DFT-r2SCAN run on (1 1 0)-oriented tetragonal intermetallic ScTa₄Fe₅ surface (#123), 4.3-Å-thick slab (remark: doubtful) finished: work function = 4.25 eV
DFT-PBEsol run on tetragonal intermetallic CoCu (#129) finished: transverse acoustic velocity vT in polycrystalline form = 2.934 km/s, Debye temperature (elastic) = 441.1 K
HSE06+D3(BJ) run on triclinic HgI₂Cl (#1), selenium replacing iodine (site 3 of 4), substituted fraction x = 1/16 (remark: doubtful: it includes the strain energy of another functional's geometry) finished: substitutional energy = 1.61 eV
HISS run on (0 1 0)-oriented orthorhombic ordered Mg₀.₅Zn₀.₅Te surface (#33), 13.3-Å-thick slab (remark: doubtful: it includes the strain energy of another functional's geometry) finished: surface energy per unit area = 0.30 J/m²
DFT-HSE06 run on monoclinic ordered Ga₀.₇₅Al₀.₁₂₅In₀.₁₂₅As₀.₈₇₅Sb₀.₁₂₅ (#8) finished: volume per atom = 24.3 Å³/atom
DFT-r2SCAN run on hexagonal TiPdGe (titanium palladium germanide) (#187), neutral antisite titanium on the palladium sublattice, supercell size: 36 atoms finished: density of states within about 0.4 eV of the Fermi energy = 0.620 states/eV per atom
GW (G₀W₀@r2SCAN) run on orthorhombic B₃Si (#74), iron replacing silicon (site 1 of 2), substituted fraction x = 1/8 (remark: doubtful) finished: calculated largest energy gap near the Fermi level = 0.378 eV [expt.: undoped B3Si (Imma): band gap 2.0 eV (diffuse reflectance)]
DFT-HSE06 run on monoclinic HfSn₃O₈ (hafnium tin oxide) (#3) finished: average electron effective mass = 0.30 m_e
rev-vdW-DF2 run on tetragonal ordered SrPd₂Ga₁.₅Al₀.₅ (#115), neutral antisite palladium on the gallium sublattice (4-fold site), supercell size: 40 atoms finished: density of states within about 0.4 eV of the Fermi energy = 0.518 states/eV per atom
DFT-r2SCAN run on orthorhombic intermetallic Sc₂NiAl (#25), neutral nickel vacancy defect, supercell size: 32 atoms (remark: doubtful: the result may have an error that comes from the set-up or the analysis) finished: average outward displacement of the defect's nearest neighbors = 0.011 angstrom
r2SCAN+D3(BJ)-ATM run on V2Al3 (P4132), (001) surface, 11.6 Å film finished: surface energy per unit area = 2.02 J/m²
HISS run on HfZr3CN3 (P4mm), (110) surface, 6.9 Å film finished: work function = 2.23 eV
mBEEF run on rhombohedral ordered Hf₀.₂₅Zr₀.₇₅C (#166), nitrogen replacing carbon (next to 6 Zr), substituted fraction x = 1/16 finished: density of states within about 0.4 eV of the Fermi energy = 0.135 states/eV per atom
DFT-HSE06 run on orthorhombic SrMgZn₂F₈ (strontium magnesium zinc fluoride) (#65), (0 1 0) facet, 3.5-Å-thick slab finished: E_vac − E_CBM = 2.59 eV
DFT-PBEsol run on TbB₂ (terbium diboride), (112̄0)-oriented slab, slab thickness of about 8 Å finished: net spin moment = 2.03 μB/atom
DFT (LDA) run on Sn6GeO8 (P63mc), neutral Ge interstitial, 30-atom cell, from the pure elements (remark: doubtful: it includes the strain energy of another functional's geometry) finished: defect formation energy = 2.30 eV